1. t-HfO2, -1% biaxial strain parallel to (001): DFT (PBE) theoretical Eg^dir 4.661 eV [experiment: unstrained HfO2 (monoclinic, P21/c): smallest direct gap = 5.61 eV (powder, 300 K, diffuse reflectance)]